Compound & Space group & System & Functional & Work function [eV] & experiment \\
\hline
orthorhombic Lu₃Os₂Ga₉ & Immm & (0 0 1) surface & r²SCAN & 3.83 & - \\
Hf2Pd2In & P4/mbm & (211) surface & r²SCAN & 4.11 & - \\
Ba(O2)2 & C2/c & (010) surface & r²SCAN & 4.61 & - \\
orthorhombic CaPdSn & Pnma & (2 0 1) surface & r²SCAN & 3.49 & - \\
hexagonal La₅Ge₃N & P6₃/mcm & (10-12) surface & r2SCAN+rVV10 & 2.36 & - \\
Zr2N & P42/mnm & (301) surface & r2SCAN+rVV10 & 3.19 & - \\
Cu15Au4Ge & P4/mmm & (113) surface & r²SCAN & 4.72 & - \\
orthorhombic Hf₃Se & Cmcm & (1 3 1) surface & r²SCAN & 3.79 & - \\
Ba3AgN & P63/mmc & (11-20) surface & r²SCAN & 2.58 & - \\
monoclinic Sc₄GeTe₄ & C2/m & (0 0 1) surface & r2SCAN+rVV10 & 4.93 & - \\
orthorhombic TlPb₂Se₃ & Immm & (0 0 1) surface & r2SCAN+rVV10 & 5.09 & - \\
monoclinic Ni₄Au₂Si₇ & C2/m & (5 1 -3) surface, treated as non-magnetic & r²SCAN & 4.90 & - \\
rocksalt lanthanum monotelluride & Fm-3m & (1 0 0) surface & r2SCAN+rVV10 & 2.86 & - \\
MnIrSi & Pnma & (102) surface & r²SCAN & 4.44 & - \\
body-centered cubic palladium & - & (1 1 0) surface & r2SCAN+rVV10 & 5.22 & Pd (Fm-3m): work function = 5.13 eV ((110) face, Experiment quoted from Yagi et al.) \\
tetragonal Cu₄Zn₅ & P4/mmm & (0 0 1) surface & r2SCAN+rVV10 & 4.26 & - \\
rhombohedral AgSb₂Te₄ & R-3m & (0001) surface & r2SCAN+D4 & 4.90 & - \\
tetragonal MoSi & P4/nmm & (1 1 0) surface & r²SCAN & 4.50 & - \\
rhombohedral Sc₂MgO & R-3m & (10-11) surface & r2SCAN+rVV10 & 3.45 & - \\
hexagonal titanium digermanide (TiGe₂) & P6₂22 & (22-43) surface & r²SCAN & 4.17 & - \\
Ti8Si & I4/mmm & (110) surface & r²SCAN & 4.21 & - \\
cubic Co₂ZnSi & Fm-3m & (1 1 0) surface, treated as non-magnetic & GGA-PBEsol & 5.05 & - \\
orthorhombic La₃Co₄Si₄ & Immm & (1 0 7) surface & r²SCAN & 3.60 & - \\
rhombohedral Ge₅Te₆ & R-3m & (0001) surface & r²SCAN & 4.93 & - \\
trigonal ZrPd₂P₂ & P-3m1 & (10-11) surface & r²SCAN & 4.49 & - \\
tetragonal Ta₃Si & P4₂/n & (0 0 1) surface & GGA-PBEsol & 4.44 & - \\
Ni3PdGe4 & P21/m & (001) surface, no spin & r²SCAN & 4.71 & - \\
orthorhombic DyRhSb & Pnma & (1 0 1) surface & r²SCAN & 3.33 & - \\
cubic Ag₃HfTe₄ & P-43m & (1 1 0) surface & r²SCAN & 5.19 & - \\
orthorhombic platinum digermanide (PtGe₂) & Pnnm & (1 0 1) surface & RPBE & 4.33 & - \\
Ta2Mo5 & R-3m & (21-37) surface & r²SCAN & 3.98 & - \\
Mn5Si3-type pentaniobium trisilicide & - & (10-11) surface & r2SCAN+rVV10 & 3.97 & - \\